Relaxed structures from a DFT study of interstitial Ag in Pb2ZrTiO6 (R3m)

They can include metastable forms and reference structures, such as a clean host or a free molecule. Learned potentials proposed many of the starting structures, and made any amorphous part.

A periodic cell (AgO78Pb26Ti13Zr13, atomic moments summing to 0.9 μB), relaxed in r2SCAN:
131
Lattice="11.4679 -3.3105 4.7477 8.6009 1.6552 -9.4954 2.867 8.2762 9.4954" pbc="T T T"
O 9.953 2.442 -7.614
Ti 8.585 1.657 -6.268
O 7.2 0.771 -5.311
O 12.925 0.794 -5.33
O 10.066 0.862 -5.317
O 8.553 3.279 -5.314
Pb 11.409 3.33 -4.832
Zr 11.454 -0.019 -3.903
Zr 17.182 -0.017 -3.888
Zr 8.552 4.942 -3.889
O 18.705 -0.931 -2.888
O 12.99 -0.833 -2.856
O 15.665 -0.831 -2.859
O 5.763 1.707 -2.866
O 11.573 1.747 -2.886
O 17.312 1.764 -2.891
O 7.087 3.99 -2.91
O 10.091 4.003 -2.906
O 12.818 4.154 -2.875
Pb 14.219 1.503 -2.479
Pb 8.496 1.745 -2.489
Pb 11.916 6.336 -2.363
Ti 14.319 -1.678 -1.514
Ti 11.453 3.23 -1.53
Ti 5.726 3.333 -1.51
Ti 17.136 3.254 -1.546
O 2.879 0.007 -0.567
O 8.549 -0.013 -0.554
O 14.335 0.003 -0.567
O 10.05 2.44 -0.585
O 4.343 2.46 -0.561
O 7.19 2.487 -0.591
O 12.906 2.451 -0.585
O 15.788 2.455 -0.569
O 18.66 2.479 -0.573
O 11.487 4.923 -0.556
O 17.229 4.948 -0.563
O 12.943 7.417 -0.551
O 9.961 7.492 -0.453
Pb 11.501 0.005 -0.055
Pb 17.158 -0.043 -0.057
Pb 5.733 0.09 -0.061
Pb 8.631 5.027 -0.081
Pb 14.357 4.967 -0.002
Zr 2.845 1.651 0.851
Zr 8.616 1.656 0.864
Zr 14.349 1.664 0.863
Zr 11.462 6.639 0.868
O 2.978 3.407 1.844
O 11.581 -1.528 1.857
O 15.84 0.719 1.871
O 4.379 0.759 1.864
O 10.119 0.753 1.877
O 12.832 0.803 1.879
O 7.054 0.861 1.86
O 8.626 3.416 1.861
O 14.343 3.417 1.853
O 9.992 5.717 1.882
O 12.986 5.726 1.867
O 18.698 5.736 1.861
O 7.3 5.791 1.855
O 15.689 5.754 1.884
O 11.531 8.356 1.901
O 19.904 3.258 2.099
Pb 5.763 3.246 2.245
Pb 11.487 3.359 2.245
Pb 8.564 -1.728 2.28
Pb 14.297 -1.564 2.276
Pb 17.327 3.444 2.26
Pb 8.601 8.239 2.287
Pb 14.271 8.319 2.302
Ti 5.723 -0.024 3.22
Ti 11.458 -0.01 3.224
Ti 8.611 4.948 3.217
Ti 14.349 4.977 3.238
Ti 20.079 4.982 3.239
O 12.921 4.095 4.138
O 10.079 -0.904 4.17
O 12.951 -0.805 4.159
O 7.223 -0.745 4.185
O 11.444 1.629 4.183
O 5.737 1.657 4.158
O 17.243 1.664 4.155
O 7.197 4.127 4.167
O 10.069 4.147 4.167
O 15.752 4.138 4.19
O 4.355 4.168 4.174
O 18.563 4.24 4.207
O 8.658 6.605 4.168
O 14.315 6.62 4.177
O 19.948 6.638 4.219
Pb 14.375 1.687 4.64
Pb 5.603 6.567 4.643
Pb 8.634 1.583 4.657
Pb 11.392 6.63 4.665
Pb 17.24 6.581 4.686
Zr 5.796 3.232 5.544
Zr 11.496 3.291 5.527
Zr 17.22 3.321 5.597
Zr 8.578 8.272 5.587
O 7.316 2.416 6.593
O 13.026 2.436 6.608
O 15.718 2.402 6.58
O 5.729 5.008 6.622
O 17.2 5.072 6.641
O 7.141 7.301 6.639
O 10.115 7.342 6.593
O 4.432 7.418 6.599
O 12.81 7.405 6.629
O 10.051 2.448 6.69
O 11.549 4.999 6.66
Pb 11.388 0.017 7.04
Pb 14.277 4.958 7.044
Pb 8.4 5.126 6.961
Ti 14.4 1.592 7.869
Ti 11.491 6.697 7.944
Ti 5.738 6.69 7.973
Pb 10.962 3.575 8.748
O 12.968 0.647 8.844
O 14.527 3.366 8.852
O 10.043 5.734 8.876
O 7.18 5.8 8.921
O 12.924 5.816 8.933
O 18.656 5.797 8.923
O 15.781 5.838 8.954
Ag 12.938 2.463 10.25
Zr 8.581 5.008 10.367
Zr 14.334 5.011 10.366
O 8.697 6.739 11.37
O 12.856 4.306 11.601
Pb 14.28 4.969 14.173

A periodic cell (AgO78Pb26Ti13Zr13, charge +2, atomic moments summing to 0.9 μB), relaxed in r2SCAN:
131
Lattice="11.4679 -3.3105 4.7477 8.6009 1.6552 -9.4954 2.867 8.2762 9.4954" pbc="T T T"
O 9.967 2.437 -7.631
Ti 8.626 1.683 -6.274
O 7.206 0.798 -5.328
O 10.052 0.835 -5.333
O 12.905 0.846 -5.335
O 15.768 0.822 -5.314
O 8.61 3.306 -5.328
Pb 11.569 3.284 -4.833
Zr 11.48 0.013 -3.899
Zr 17.232 -0.01 -3.906
Zr 8.689 4.921 -3.907
O 12.987 -0.904 -2.909
O 15.698 -0.922 -2.92
O 18.72 -0.913 -2.879
O 11.519 1.743 -2.878
O 17.2 1.748 -2.896
O 5.709 1.768 -2.875
O 7.139 4.047 -2.895
O 10.141 4.022 -2.901
O 12.84 4.087 -2.894
Pb 14.261 1.652 -2.514
Pb 8.697 1.759 -2.478
Pb 11.492 6.736 -2.479
Ti 17.111 3.263 -1.673
Ti 14.409 -1.637 -1.523
Ti 5.776 3.262 -1.527
Ti 11.499 3.356 -1.522
O 2.885 0.013 -0.59
O 8.621 0.026 -0.579
O 14.351 0.015 -0.621
O 18.619 2.416 -0.609
O 4.306 2.48 -0.6
O 7.169 2.484 -0.573
O 10.037 2.509 -0.603
O 12.91 2.501 -0.581
O 15.773 2.48 -0.618
O 11.438 4.984 -0.6
O 17.141 4.981 -0.613
O 10.089 7.49 -0.573
O 12.93 7.451 -0.59
Pb 11.487 -0.014 -0.065
Pb 5.759 0.059 -0.053
Pb 17.266 0.072 -0.062
Pb 8.669 4.994 -0.08
Pb 14.406 5 -0.067
Ag 18.648 4.144 0.677
Zr 14.299 1.632 0.805
Zr 2.882 1.655 0.846
Zr 11.509 6.633 0.849
Zr 8.644 1.661 0.864
O 11.451 -1.54 1.85
O 12.835 0.754 1.844
O 15.882 0.837 1.842
O 2.855 3.437 1.842
O 12.982 5.679 1.845
O 9.951 5.776 1.84
O 15.673 5.792 1.843
O 4.375 0.788 1.867
O 10.153 0.801 1.855
O 7.072 0.857 1.872
O 8.621 3.419 1.853
O 14.412 3.381 1.861
O 7.25 5.713 1.895
O 11.489 8.368 1.87
O 20.164 3.342 1.975
O 18.701 5.849 1.981
Pb 8.74 -1.789 2.239
Pb 11.473 3.342 2.231
Pb 14.378 -1.65 2.294
Pb 5.871 3.235 2.261
Pb 8.719 8.299 2.265
Pb 14.375 8.38 2.282
Pb 16.783 3.095 2.398
Ti 5.786 -0.002 3.244
Ti 11.489 -0.004 3.229
Ti 8.609 4.989 3.219
Ti 14.31 5.027 3.219
Ti 20.099 4.96 3.258
O 11.474 1.656 4.139
O 10.056 4.143 4.119
O 12.895 4.146 4.127
O 10.048 -0.819 4.162
O 12.915 -0.82 4.155
O 17.15 1.635 4.191
O 5.736 1.661 4.169
O 4.334 4.141 4.166
O 7.207 4.108 4.165
O 15.737 4.152 4.203
O 8.605 6.619 4.175
O 14.309 6.63 4.166
O 20.119 6.636 4.168
O 18.705 4.174 4.268
Pb 8.645 1.652 4.603
Pb 17.269 6.602 4.647
Pb 14.355 1.66 4.706
Pb 5.835 6.641 4.691
Pb 11.492 6.691 4.662
Zr 11.457 3.319 5.502
Zr 5.754 3.341 5.604
Zr 17.27 3.29 5.612
Zr 8.627 8.31 5.596
O 7.25 2.396 6.591
O 9.952 2.426 6.562
O 12.916 2.434 6.644
O 15.661 2.469 6.601
O 17.133 5.045 6.625
O 5.766 5.076 6.609
O 4.421 7.394 6.611
O 7.114 7.407 6.603
O 10.118 7.363 6.599
O 12.799 7.417 6.59
O 11.439 5.01 6.655
Pb 14.658 5.063 6.912
Pb 11.57 0.08 7.008
Pb 8.718 5.059 7.009
Ti 14.438 1.61 7.95
Ti 5.771 6.627 7.974
Ti 11.479 6.715 7.955
Pb 12.018 3.634 8.673
O 12.939 0.813 8.892
O 14.336 3.32 8.895
O 7.188 5.818 8.919
O 10.039 5.836 8.903
O 12.899 5.806 8.912
O 15.797 5.823 8.906
O 18.658 5.787 8.907
Zr 14.399 4.975 10.367
Zr 8.592 5.061 10.352
O 12.871 4.138 11.387
O 8.6 6.769 11.36
Pb 14.354 4.96 14.179

A periodic cell (AgO78Pb26Ti13Zr13, charge +5), relaxed in r2SCAN:
131
Lattice="11.4679 -3.3105 4.7477 8.6009 1.6552 -9.4954 2.867 8.2762 9.4954" pbc="T T T"
O 9.855 2.581 -7.627
Ti 8.568 1.698 -6.239
O 7.27 0.737 -5.255
O 10.147 1.01 -5.324
O 8.48 3.309 -5.251
O 13.036 0.73 -5.22
Pb 11.368 3.368 -4.878
Zr 11.444 0.025 -3.885
Zr 17.162 0.029 -3.866
Zr 8.558 4.988 -3.862
O 12.88 -1.055 -2.866
O 15.61 -0.77 -2.874
O 17.336 1.75 -2.854
O 10.064 3.969 -2.858
O 12.807 4.111 -2.853
O 18.613 -1.003 -2.825
O 11.579 1.693 -2.769
O 5.974 1.75 -2.83
O 6.996 4.342 -2.732
Pb 14.263 1.8 -2.618
Pb 8.592 1.639 -2.524
Pb 11.389 6.829 -2.545
Ti 5.731 3.221 -1.573
Ti 11.478 3.37 -1.588
Ti 14.299 -1.651 -1.522
Ti 17.25 3.342 -1.533
O 15.881 -2.296 -0.557
O 2.678 0.02 -0.59
O 8.477 0.044 -0.621
O 14.18 -0.009 -0.598
O 15.882 2.417 -0.567
O 12.974 2.559 -0.58
O 18.707 2.601 -0.555
O 17.152 4.995 -0.621
O 12.982 7.327 -0.564
O 10.086 7.551 -0.569
O 4.422 2.348 -0.517
O 10.179 2.377 -0.453
O 7.232 2.686 -0.534
O 11.403 4.905 -0.476
Pb 11.426 0.24 -0.302
Pb 17.225 -0.047 -0.155
Pb 8.495 5.106 -0.189
Pb 14.192 5.108 -0.18
Pb 5.725 -0.068 -0.085
Zr 14.457 1.617 0.642
Zr 8.54 1.632 0.825
Zr 11.479 6.737 0.842
Zr 2.867 1.529 0.863
Pb 10.988 3.696 1.685
O 15.791 0.562 1.784
O 6.991 0.882 1.845
O 7.198 5.631 1.799
O 12.951 5.659 1.832
O 9.943 5.768 1.836
O 15.626 5.77 1.827
O 4.292 0.553 1.908
O 10.046 0.586 1.876
O 12.835 0.871 1.852
O 8.71 3.364 1.913
O 20.23 3.429 1.866
O 18.683 5.662 1.869
O 11.631 8.395 1.926
O 3.189 3.29 1.987
O 14.483 3.269 2.014
O 11.746 -1.607 2.085
Pb 8.388 -1.704 2.223
Pb 14.304 -1.521 2.259
Pb 5.823 3.256 2.268
Pb 17.146 3.291 2.271
Pb 14.222 8.348 2.264
Pb 8.523 8.379 2.282
Ti 11.327 -0.049 3.125
Ag 13.006 2.45 3.081
Ti 20.045 4.991 3.206
Ti 14.434 5.118 3.202
Ti 5.705 0.001 3.251
Ti 8.552 5.011 3.262
O 11.428 1.713 4.084
O 18.692 3.929 4.133
O 8.487 6.668 4.143
O 7.275 -0.699 4.161
O 5.66 1.662 4.168
O 16.667 1.652 4.194
O 7.215 4.078 4.189
O 13.06 4.074 4.239
O 10.067 4.316 4.227
O 15.88 4.399 4.208
O 19.984 6.614 4.176
O 14.225 6.67 4.151
O 10.225 -0.889 4.313
O 13.214 -0.4 4.266
O 4.33 4.304 4.282
Pb 11.372 6.66 4.649
Pb 11.339 -3.257 4.664
Pb 8.52 1.67 4.665
Pb 5.664 6.685 4.663
Pb 17.154 6.701 4.672
Pb 14.605 1.302 5.035
Zr 5.719 3.358 5.613
Zr 11.426 3.357 5.576
Zr 17.187 3.387 5.618
Zr 8.575 8.272 5.613
O 13 2.158 6.443
O 7.218 2.328 6.578
O 9.972 2.468 6.604
O 15.62 2.522 6.64
O 4.278 7.211 6.588
O 10.04 7.236 6.592
O 7.006 7.51 6.623
O 12.737 7.522 6.611
O 5.913 5.035 6.7
O 11.677 5.016 6.678
O 17.384 5.041 6.691
Pb 11.426 0.062 6.963
Pb 8.52 5.011 7.002
Pb 14.269 5.029 7
Ti 11.459 6.62 7.977
Ti 5.718 6.654 7.953
Ti 14.336 1.68 8.092
O 12.969 0.72 8.936
O 14.17 3.327 8.933
O 7.217 5.933 8.945
O 10.112 5.748 8.965
O 15.878 5.667 8.984
O 12.988 5.969 8.954
Pb 11.444 3.321 9.413
Zr 8.581 4.948 10.321
Zr 14.319 5.057 10.364
O 12.806 4.163 11.383
O 8.793 6.67 11.404

A periodic cell (AgO78Pb26Ti13Zr13, charge +4, atomic moments summing to 0.9 μB), relaxed in r2SCAN:
131
Lattice="11.4679 -3.3105 4.7477 8.6009 1.6552 -9.4954 2.867 8.2762 9.4954" pbc="T T T"
O 9.993 2.38 -7.586
Ti 8.555 1.692 -6.24
O 12.912 0.801 -5.306
O 15.736 0.782 -5.315
O 7.162 0.904 -5.272
O 10.049 0.855 -5.308
O 8.694 3.325 -5.282
Pb 11.299 3.357 -4.889
Zr 11.398 0.019 -3.879
Zr 17.153 0.049 -3.86
Zr 8.58 5.019 -3.875
O 13.03 -0.783 -2.873
O 11.521 1.772 -2.862
O 17.2 1.802 -2.889
O 15.728 -0.909 -2.847
O 18.751 -0.785 -2.849
O 5.795 1.752 -2.839
O 7.139 4.059 -2.85
O 10.148 4.112 -2.847
O 12.886 4.094 -2.757
Pb 14.129 1.648 -2.593
Pb 8.41 1.699 -2.51
Pb 11.343 6.836 -2.521
Ti 11.455 3.341 -1.6
Ti 14.298 -1.667 -1.507
Ti 5.703 3.314 -1.535
Ti 17.207 3.333 -1.538
O 2.921 -0.002 -0.571
O 8.645 0.014 -0.567
O 14.387 -0.024 -0.562
O 12.914 2.417 -0.598
O 7.178 2.496 -0.577
O 15.81 2.55 -0.564
O 18.651 2.452 -0.59
O 10.045 7.437 -0.574
O 12.918 7.405 -0.583
O 10.126 2.48 -0.454
O 4.281 2.556 -0.541
O 11.545 4.872 -0.409
Pb 11.295 0.148 -0.184
Pb 8.353 5.123 -0.201
Pb 14.126 5.055 -0.178
Pb 5.614 -0.071 -0.069
Pb 17.251 -0.024 -0.081
Zr 14.444 1.614 0.648
Zr 8.489 1.607 0.847
Zr 17.16 6.601 0.827
Zr 2.814 1.629 0.851
Zr 11.469 6.745 0.858
Pb 10.891 3.627 1.588
O 7.299 5.811 1.849
O 11.566 -1.524 1.888
O 4.35 0.705 1.876
O 7.061 0.757 1.911
O 10.121 0.768 1.855
O 12.909 0.815 1.921
O 15.908 0.801 1.851
O 2.939 3.361 1.937
O 8.633 3.406 1.866
O 14.33 3.352 1.894
O 20.073 3.433 1.89
O 15.74 5.644 1.899
O 10.014 5.708 1.877
O 13.043 5.817 1.862
O 18.776 5.826 1.875
O 11.443 8.413 1.921
Pb 8.342 -1.68 2.237
Pb 14.232 -1.609 2.295
Pb 17.105 3.332 2.298
Pb 5.696 3.372 2.339
Pb 8.492 8.378 2.287
Pb 14.245 8.451 2.27
Ag 12.919 2.487 3.026
Ti 11.351 -0.104 3.174
Ti 5.679 0.028 3.243
Ti 20.054 5.021 3.232
Ti 14.402 5.124 3.187
Ti 8.563 5.013 3.268
O 12.877 -0.881 4.185
O 10.051 -0.816 4.219
O 5.756 1.645 4.215
O 11.523 1.632 4.183
O 17.243 1.662 4.196
O 4.305 4.148 4.219
O 12.944 4.139 4.165
O 15.779 4.126 4.175
O 18.671 4.112 4.178
O 7.151 4.167 4.157
O 9.999 4.193 4.231
O 14.37 6.607 4.239
O 20.126 6.627 4.205
O 8.671 6.655 4.181
Pb 11.312 6.605 4.638
Pb 11.355 -3.198 4.688
Pb 8.535 1.728 4.671
Pb 5.644 6.657 4.682
Pb 17.158 6.762 4.69
Pb 14.641 1.498 4.953
Zr 5.684 3.329 5.626
Zr 11.446 3.334 5.606
Zr 17.198 3.419 5.621
Zr 8.551 8.28 5.624
O 10.038 2.371 6.616
O 13.055 2.442 6.615
O 7.338 2.549 6.595
O 5.812 5.069 6.642
O 11.547 5.066 6.618
O 17.232 5.103 6.65
O 4.374 7.388 6.622
O 7.089 7.395 6.649
O 10.163 7.433 6.604
O 15.799 2.371 6.683
O 12.891 7.364 6.701
Pb 11.375 0.073 7.007
Pb 8.441 4.934 6.992
Pb 14.17 5.059 7.004
Ti 5.708 6.644 7.96
Ti 11.41 6.639 7.97
Ti 14.296 1.702 8.055
O 8.711 3.325 8.906
O 7.163 5.79 8.941
O 10.053 5.821 8.949
O 12.883 5.772 8.944
O 15.779 5.788 8.929
O 18.641 5.789 8.938
O 12.934 0.828 8.966
O 14.373 3.31 8.973
Pb 11.396 3.387 9.413
Zr 14.304 5.026 10.333
O 12.891 4.04 11.399
O 8.656 6.689 11.362

A periodic cell (AgO78Pb26Ti13Zr13, charge +6, atomic moments summing to 0.9 μB), relaxed in r2SCAN:
131
Lattice="11.4679 -3.3105 4.7477 8.6009 1.6552 -9.4954 2.867 8.2762 9.4954" pbc="T T T"
O 9.885 2.579 -7.628
Ti 8.609 1.63 -6.261
O 7.241 0.71 -5.301
O 12.985 0.703 -5.289
O 10.09 0.935 -5.301
O 8.389 3.322 -5.294
Pb 11.598 3.271 -4.821
Zr 17.221 0.004 -3.854
Zr 8.742 4.886 -3.915
Zr 11.493 0.01 -3.848
O 15.609 -0.784 -2.893
O 11.634 1.78 -2.877
O 5.85 1.862 -2.928
O 12.7 4.305 -2.887
O 12.907 -0.987 -2.828
O 18.638 -0.997 -2.826
O 17.378 1.746 -2.806
O 10.016 3.919 -2.776
Pb 14.37 1.688 -2.59
Pb 8.723 1.559 -2.463
Pb 11.586 6.615 -2.447
Ti 14.326 -1.689 -1.516
Ti 5.793 3.153 -1.496
Ti 11.449 3.339 -1.494
Ti 17.159 3.336 -1.484
O 14.198 -0.052 -0.553
O 2.623 0.078 -0.571
O 7.262 2.598 -0.559
O 13.004 2.644 -0.642
O 8.478 0 -0.496
O 4.479 2.234 -0.536
O 10.166 2.303 -0.52
O 15.833 2.356 -0.545
O 18.663 2.694 -0.473
O 11.321 4.957 -0.507
O 16.919 4.978 -0.512
O 12.975 7.335 -0.507
O 10.095 7.569 -0.5
Pb 14.431 4.981 -0.202
Pb 5.813 0.002 -0.067
Pb 11.392 -0.03 -0.139
Pb 17.296 0.084 -0.14
Pb 8.668 5.025 -0.069
Zr 14.192 1.585 0.666
Zr 2.916 1.655 0.875
Zr 8.616 1.69 0.902
Zr 11.489 6.611 0.922
O 12.632 0.957 1.784
O 2.93 3.476 1.85
O 18.61 5.588 1.845
O 4.275 0.636 1.938
O 6.996 0.936 1.906
O 18.414 1.057 1.864
O 8.708 3.435 1.888
O 14.378 3.358 1.858
Pb 17.945 3.441 1.923
O 20.188 3.397 1.863
O 7.088 5.618 1.924
O 9.818 5.921 1.876
O 15.504 5.918 1.892
O 11.598 8.377 1.911
O 11.704 -1.577 2.014
O 9.993 0.625 1.989
O 15.619 0.719 2.028
O 12.795 5.537 2.075
Pb 8.537 -1.614 2.274
Pb 14.317 -1.596 2.285
Pb 11.533 3.286 2.304
Pb 5.842 3.37 2.259
Pb 8.64 8.304 2.291
Pb 14.367 8.444 2.278
Ag 15.652 2.42 3.075
Ti 11.386 0.018 3.192
Ti 8.608 5.001 3.244
Ti 14.303 5.111 3.185
Ti 5.759 0.028 3.258
Ti 20.202 5.027 3.282
O 18.707 3.969 4.126
O 15.828 4.154 4.067
O 4.404 4.31 4.147
O 7.26 -0.675 4.214
O 13.177 -0.38 4.176
O 5.575 1.639 4.238
O 7.26 4.009 4.204
O 10.129 4.293 4.17
O 8.483 6.616 4.233
O 19.921 6.627 4.193
O 10.188 -0.951 4.261
O 11.408 1.635 4.294
O 17.004 1.556 4.26
O 13.111 3.742 4.297
O 14.208 6.53 4.312
Pb 8.537 1.676 4.702
Pb 5.774 6.696 4.696
Pb 17.244 6.687 4.689
Pb 11.423 6.753 4.719
Pb 13.76 1.635 5.017
Zr 17.205 3.324 5.597
Zr 5.745 3.357 5.618
Zr 8.58 8.314 5.618
Zr 11.293 3.423 5.667
O 15.395 2.603 6.45
O 17.223 5.04 6.607
O 7.095 2.248 6.654
O 9.758 2.64 6.665
O 5.876 5.062 6.703
O 11.591 5.118 6.674
O 4.303 7.248 6.651
O 10.027 7.353 6.674
O 7.01 7.551 6.664
O 12.748 7.596 6.698
O 12.696 2.29 6.777
Pb 11.362 -0.038 7.026
Pb 14.368 4.982 6.993
Pb 8.54 5.11 7.043
Ti 11.458 6.623 8.042
Ti 5.699 6.672 8.014
Ti 14.356 1.666 8.07
O 18.677 5.858 8.904
O 13.032 0.696 9.006
O 14.19 3.315 8.96
O 10.065 5.706 8.966
O 15.826 5.675 8.963
O 12.922 5.904 9.017
O 7.198 5.978 8.983
Pb 11.626 3.4 9.319
Pb 2.89 8.27 9.454
Zr 8.541 5.017 10.364
Zr 14.367 4.998 10.404
O 12.738 4.211 11.398
O 8.777 6.709 11.431

A periodic cell (AgO36Pb12Ti6Zr6, charge +1), relaxed in r2SCAN:
61
Lattice="5.7339 -6.621 -4.7477 -2.867 8.2762 -4.7477 5.7339 6.621 4.7477" pbc="T T T"
O 1.651 2.641 -7.747
O 4.286 2.449 -7.568
Ti 3.009 1.631 -6.261
O 5.648 -1.623 -5.276
O 4.422 0.916 -5.323
O 2.881 3.333 -5.335
O 1.43 5.82 -5.316
O 7.227 5.922 -5.283
O 4.431 5.854 -5.167
O 1.73 0.751 -5.071
Pb 5.817 3.132 -4.956
Pb 3 -1.641 -4.922
Pb -0.068 3.796 -4.682
Zr 2.844 4.945 -3.97
Zr 5.817 -0.042 -3.862
Zr 8.577 5.032 -3.893
Pb 5.621 6.095 -3.026
O 3.02 -3.181 -2.907
O 4.147 -0.729 -2.9
O 5.656 1.787 -2.897
O 6.998 4.18 -2.906
O 2.872 6.721 -2.875
O 1.443 8.982 -2.874
O 4.097 9.198 -2.938
O 7.263 -0.871 -2.789
O 4.313 4.136 -2.826
O 1.3 4.187 -2.843
O 8.569 6.772 -2.842
Pb 5.536 -3.467 -2.587
Pb 3.042 1.631 -2.554
Pb 8.898 1.617 -2.625
Pb 0.121 6.729 -2.479
Ti 2.838 -1.577 -1.585
Ti 8.589 -1.622 -1.588
Ag 5.883 8.362 -1.599
Ti 0.052 3.32 -1.478
Ti 5.758 3.282 -1.514
Ti 2.868 8.306 -1.526
O 2.897 0.022 -0.589
O 8.708 0.049 -0.572
O 4.333 2.47 -0.556
O 7.185 2.591 -0.582
O 10.044 2.552 -0.573
O 5.618 4.971 -0.557
O 1.399 7.503 -0.56
O 2.771 9.964 -0.571
O 1.421 2.549 -0.505
O 4.378 12.376 -0.507
O 4.134 7.458 -0.416
Pb 3.101 4.995 -0.168
Pb 5.646 -0.033 -0.064
Zr 8.54 1.712 0.73
Zr 2.843 1.695 0.841
Zr 5.834 6.642 0.832
O 3.026 3.421 1.921
O 4.236 5.814 1.867
O 5.665 8.362 1.943
O 4.311 10.736 1.91
O 7.165 5.643 1.967
Pb 5.667 3.359 2.25
Pb 5.636 6.625 4.617

A periodic cell (AgO36Pb12Ti6Zr6, charge +1), relaxed in r2SCAN with forces of up to 0.12 eV/Å left:
61
Lattice="5.7339 -6.621 -4.7477 -2.867 8.2762 -4.7477 5.7339 6.621 4.7477" pbc="T T T"
O 4.37 2.386 -7.357
Ti 2.969 1.614 -6.248
O 1.397 5.723 -5.302
O 4.34 5.738 -5.269
O 7.155 5.828 -5.284
O 5.635 -1.717 -5.228
O 4.168 0.703 -5.199
Pb 0.31 3.346 -5.19
Pb 3.177 -1.72 -5.055
O 2.743 3.185 -5.13
Pb 5.947 3.293 -5.006
Ag 5.713 -4.919 -3.976
Zr 5.813 0.06 -3.985
Zr 8.66 4.926 -3.903
Zr 2.961 4.99 -3.89
O 5.62 1.782 -2.928
O 1.257 4.215 -2.903
O 8.47 6.708 -2.853
O 1.463 9.036 -2.888
O 4.253 -0.902 -2.806
O 7.161 -0.871 -2.757
O 6.986 4.165 -2.837
O 2.748 6.703 -2.814
O 4.107 9.142 -2.84
Pb 6.047 6.744 -2.709
Pb 0.21 6.784 -2.727
Pb 8.924 1.655 -2.63
Pb 3.081 1.754 -2.62
O 4.164 4.024 -2.638
O 6.966 9.017 -2.607
Pb 5.823 -2.782 -2.39
Ti 0.115 3.398 -1.702
Ti 2.914 -1.64 -1.594
Ti 5.783 3.335 -1.567
Ti 2.931 8.245 -1.552
Ti 8.654 -1.614 -1.549
O 1.562 2.608 -0.679
O 4.342 2.303 -0.561
O 9.875 2.555 -0.605
O 7.146 7.364 -0.565
O 1.336 7.523 -0.608
O 4.26 12.381 -0.554
O 7.037 2.406 -0.519
O 4.201 7.444 -0.485
O 2.696 9.912 -0.531
O 2.799 -0.126 -0.449
O 8.566 -0.069 -0.442
O 5.556 4.845 -0.409
Pb 5.727 0.219 -0.174
Pb 3.062 4.901 -0.229
Zr 5.814 6.625 0.731
Zr 2.877 1.688 0.808
Zr 8.571 1.668 0.779
O 2.917 3.447 1.838
O 8.491 3.381 1.907
O 5.638 8.352 1.92
O 7.142 5.754 2.021
O 4.211 5.884 1.997
O 4.267 10.707 2.008
Pb 5.864 3.166 2.132
Pb 5.848 6.113 3.988

A periodic cell (AgO36Pb12Ti6Zr6, charge +3), relaxed in r2SCAN with forces of up to 0.14 eV/Å left:
61
Lattice="5.7339 -6.621 -4.7477 -2.867 8.2762 -4.7477 5.7339 6.621 4.7477" pbc="T T T"
O 4.238 2.323 -7.616
Ti 2.873 1.765 -6.262
O 5.768 -1.692 -5.26
O 4.344 0.84 -5.339
O 7.129 5.688 -5.313
O 1.447 5.844 -5.3
O 2.945 3.314 -5.25
O 4.335 5.799 -5.206
Pb 5.652 3.522 -4.845
Zr 5.719 0.057 -4.007
Zr 8.601 4.966 -3.976
Ag 4.321 7.435 -4.022
Zr 2.721 4.911 -3.923
O 7.115 4.05 -2.87
O 4.324 -0.865 -2.803
O 7.215 -0.941 -2.843
O 0.152 1.744 -2.843
O 4.389 4.105 -2.813
O 8.599 6.635 -2.797
O 2.907 6.697 -2.794
O 7.258 9.043 -2.82
O 4.271 9.06 -2.847
O 5.801 1.686 -2.741
O 1.395 4.117 -2.724
O 1.49 9.15 -2.74
Pb 2.542 1.661 -2.622
Pb -0.206 6.73 -2.597
Pb 5.588 -3.038 -2.55
Pb 8.397 1.823 -2.519
Pb 6.209 6.475 -2.301
Ti 8.659 -1.677 -1.729
Ti -0.085 3.334 -1.554
Ti 2.75 -1.682 -1.517
Ti 5.66 3.366 -1.544
Ti 2.816 8.265 -1.484
Pb 5.207 0.269 -0.813
O 2.896 0.04 -0.561
O 3.008 9.927 -0.576
O 8.604 -0.059 -0.466
O 10.122 2.376 -0.52
O 1.469 2.541 -0.53
O 7.247 2.55 -0.547
O 5.869 4.974 -0.498
O 1.526 7.4 -0.51
O 7.276 7.442 -0.461
O 4.37 7.559 -0.488
O 4.393 2.52 -0.432
O 4.353 12.478 -0.437
Pb 2.59 4.847 -0.34
Pb 5.539 9.77 -0.195
Pb 11.349 0.061 -0.098
Pb 8.508 5.07 -0.07
Zr 8.639 1.784 0.824
Zr 2.789 1.643 0.856
Zr 5.635 6.608 0.881
O 2.909 3.393 1.911
O 8.652 3.437 1.94
O 7.299 5.811 1.906
O 4.359 10.621 1.898
O 4.254 5.794 2.049
Pb 5.524 3.094 2.111
